Simulation summary

## rhombohedral Si2GeSn (R3m, rhombohedral)
PBEsol results
a-axis lattice constant: 4.085 Å
lattice parameter c: 20.06 Å

## TaSn2S5Se (P3m1), I substituting for S (site 4 of 5), 1 in 20
r²SCAN+D3(BJ) results
a-axis lattice constant: 3.620 Å
lattice parameter c: 18.14 Å
⟨d⟩ from the doped site to its 3 NNs: 2.950 Å
relative change in volume per atom: 3.154 %

## Sb2Se3 (Pnma)
PBE+D3(BJ) results
a-axis lattice constant: 11.69 Å
cell length b: 3.989 Å
lattice parameter c: 11.33 Å
measured: a = 11.741, b = 3.962, c = 11.585 Å (orthorhombic, 40 K, Pnma setting, powder XRD, on the paper's own axes)

## orthorhombic MoRe3O12 (Cmmm, orthorhombic), H replacing O (H_O) (site 5 of 7), 8.33% H
LDA results
a-axis lattice constant: 7.505 Å
cell length b: 15.01 Å
lattice parameter c: 3.751 Å
⟨d⟩ from the doped site to its 2 NNs: 1.875 Å
relative change in volume per atom: -0.170 %

## orthorhombic GaNiPdAs (Pmn21, orthorhombic)
r2SCAN results
a-axis lattice constant: 3.479 Å
cell length b: 5.653 Å
lattice parameter c: 6.062 Å
density: 8.628 g cm⁻³
mean nearest-neighbour distance: 2.399 Å
smallest interatomic separation: 2.383 Å

## C15 Zn2Hf (Fd-3m, cubic), W replacing Hf (W_Hf), 1 in 8
r2SCAN results
a-axis lattice constant: 7.226 Å
⟨d⟩ from the doped site to its 16 NNs: 2.985 Å
relative change in volume per atom: -2.012 %

## trigonal SnZr2Hf2S10 (P-3m1, trigonal)
PBE+D3(BJ) results
a-axis lattice constant: 3.626 Å
lattice parameter c: 28.77 Å

## Al2SeS (P-6m2), under -2.25% of biaxial strain in the (0001) plane
PBE+D3(BJ) results
a-axis lattice constant: 3.555 Å
lattice parameter c: 16.23 Å

## trigonal ZnMgO2 (P3m1, trigonal)
r2SCAN results
a-axis lattice constant: 3.259 Å
lattice parameter c: 15.43 Å

## monoclinic SbVSe4 (P2/m, monoclinic)
PBE+D3(BJ) results
a-axis lattice constant: 5.600 Å
cell length b: 3.598 Å
lattice parameter c: 6.690 Å
density: 6.023 g cm⁻³
mean nearest-neighbour distance: 2.540 Å
conventional-cell β: 92.29 deg

## monoclinic InScSi2O7 (C2, monoclinic)
PBE results
a-axis lattice constant: 6.649 Å
cell length b: 8.673 Å
lattice parameter c: 4.751 Å
density: 4.078 g cm⁻³
mean nearest-neighbour distance: 1.729 Å
conventional-cell β: 102.9 deg

## cubic GaAuLi2 (F-43m, cubic)
r2SCAN results
a-axis lattice constant: 6.164 Å
density: 7.957 g cm⁻³
mean nearest-neighbour distance: 2.669 Å
smallest interatomic separation: 2.669 Å
measured: a = 6.188 Å